DFT results

r²SCAN run on PtMn in Pm-3m, on the lattice of NiMn finished: calculated electronic band gap = 0.00 eV; vs experiment: unstrained PtMn (P4/mmm): band gap 0 eV (metallic, no gap)
TPSSh run on KAg2InCl6 (potassium silver indium chloride) in R-3, #148 finished: calculated smallest direct gap = 3.522 eV
PBEsol+SOC run on Sr-Ru-Ir-Ga compound SrRuIrGa2 in I-4m2, #119 finished: D(E) averaged from about 0.2 eV below to about 0.2 eV above EF = 0.742 states/eV per atom
HSE06 run on SrW2O6 (strontium tungsten oxide) in C2/m, #12, -0.5% biaxial strain in the (001) plane finished: lowest optical phonon frequency at Γ (imaginary shown as negative) = 110.6 cm⁻¹